LDA predicts that NbRu2Al (space group Fm-3m) has a computed band gap of 0.00 eV.

HSE06@PBE gives the (010) surface of ZnSnAsP (space group Cc) (8.1 Å film) a computed band gap of 1.23 eV.

In the lab, bulk GeSe2 (amorphous) shows an optical gap of 2.24 eV (298 K, approximate). LDA (VWN) gives a sheet of germanium diselenide (GeSe₂) (space group P-3m1, No. 164) (4-layer slab) a computed band gap of 0.00 eV.

In the lab, SiO2 (amorphous) shows a band gap of 8.8 eV (photoconductivity threshold taken as the gap). PBE+D3(BJ) gives silica (SiO₂) (space group Cc, No. 9) a computed band gap of 5.51 eV.

HSE06@PBE predicts that Pb6S5Se (space group P-3m1) has a computed band gap of 0.62 eV.

PBE+SOC gives Cu₂BrCl (space group P-4m2, No. 115) a computed band gap of 0.47 eV.

r²SCAN gives BiAsSeTe₂ (space group R3m, No. 160) (remark: doubtful: the gap is so narrow that the bands may be crossed or inverted) a computed band gap of 0.12 eV.

PBE predicts that the (10-10) surface of ScInF6 (space group R-3) (4.9 Å film) (remark: doubtful: the cells may differ in a second way, such as a distortion that only some of them made, so their differences needn't come from the stated change) has a computed band gap of 4.29 eV.

HSE06@PBE predicts that SnGeBi₃SbTe₈ (space group Cm, No. 8) has a computed band gap of 0.29 eV.

HSE06 gives a (010) film of TaTiSi₂ (slab thickness of about 10 Å, surface indexed in the ordered cell) a computed band gap of 0.00 eV.

As measured, NbP (I41md) has a band gap of 0 eV (non-centrosymmetric tetragonal, metallic, no gap). rSCAN gives niobium phosphide (NbP) (space group I4₁md, No. 109) a computed band gap of 0.00 eV.

LDA gives beta-MoSi2 (space group P6222) (remark: doubtful: the gap is so narrow that the bands may be crossed or inverted) a computed band gap of 0.03 eV.

optB88-vdW predicts that the (010) surface of Cu₂CdSnO₄ (space group C2/m, No. 12) (t_film = 8.1 Å) (remark: doubtful: so small a gap may close between the k-points) has a computed band gap of 0.02 eV.

PBE predicts that the (11-20) surface of Pb3Sn2S2Se3 (space group R-3m) (4.3 Å film) has a computed band gap of 1.43 eV.

When bulk GaSb (sphalerite, F-43m) is measured, the band gap is 0.68 eV (298 K). HSE06@PBE predicts that the (110) surface of zinc-blende gallium antimonide (space group F-43m, No. 216) (t_film = 4.3 Å) has a computed band gap of 1.52 eV.

Experiment gives Si0.5Ge0.5 (alloy, amorphous) an optical gap of 1.45 eV (film, hydrogenated a-Si,Ge:H, about 50 at.% Ge, glow discharge, Tauc plot). PW91 predicts that zinc-blende SiGe (space group F-43m) has a computed band gap of 0.57 eV.

r2SCAN+rVV10+SOC gives the (010) surface of PtNiSi2 (space group Pmc21) (17.6 Å film) a computed band gap of 0.00 eV.

PBEsol gives the (110) surface of LiPdAgIn (space group F-43m, No. 216) (t_film = 9.0 Å) a computed band gap of 0.00 eV.

In the lab, CaCl2 (Pnnm) shows a band gap of 10.5 eV (single crystal, XPS and quantum yield). HSE06@PBE predicts that orthorhombic CaCl2 (space group Pnnm) has a computed band gap of 7.14 eV.

HSE06@PBE gives the (10-10) surface of Al₆SbAs₅ (space group P31m, No. 157) (t_film = 12.2 Å) a computed band gap of 1.98 eV.

WC predicts that GaAl2P3 (space group Imm2) has a computed band gap of 1.51 eV.

TPSS predicts that a (001) film of HfTiO4 (about 7 Å thick (on the ordered crystal's own axes), with Te for the outermost O) has a computed band gap of 0.56 eV.

As measured, bulk Sc2O3 (cubic, Ia-3) has a band gap of 6.0 eV. HSE06 predicts that the (0001) surface of scandium oxide (Sc₂O₃) (space group R-3c, No. 167) (t_film = 4.8 Å) has a computed band gap of 3.54 eV.

Measurements on MnI2 (P-3m1) find a band gap of 4.4 eV (film, 1 layer, scanning tunnelling microscopy and spectroscopy). WC gives CdI2-type manganese(II) iodide (remark: not the ground state) a computed band gap of 0.95 eV.

PBE gives a sheet of PtZnO₂ (space group P4/nmm, No. 129) (1-layer) a computed band gap of 0.64 eV.

r²SCAN gives Y3ScPt4Bi4 (space group P-43m) a computed band gap of 0.00 eV.

r²SCAN gives the (110) surface of Ti2ZrCN2 (space group I4mm) (6.5 Å film) a computed band gap of 0.00 eV.

GLLB-SC predicts that HZO (HfZrO₄) (space group P2₁/m, No. 11) has a computed band gap of 7.37 eV.

Experimentally, HfO2 (P21/c) has a band gap of 5.9 eV. HSE06 gives rutile hafnium oxide a computed band gap of 5.63 eV.

PBE+D3 gives the (010) surface of Ga5As4Sb (space group Imm2) (10.2 Å film) a computed band gap of 0.35 eV.

When bulk Mg3P2 (Ia-3) is measured, the band gap is 1.6 eV (approximate value). PBEsol gives the (111) surface of magnesium phosphide (Mg₃P₂) (space group Pn-3m, No. 224) (t_film = 10.4 Å) a computed band gap of 1.32 eV.

As measured, In0.5Ga0.5N (alloy, wurtzite, P63mc) has a band gap of 1.75 eV (film, 295 K, optical absorption). HSE06@PBE gives InGaN₂ (space group Pmc2₁, No. 26) a computed band gap of 1.72 eV.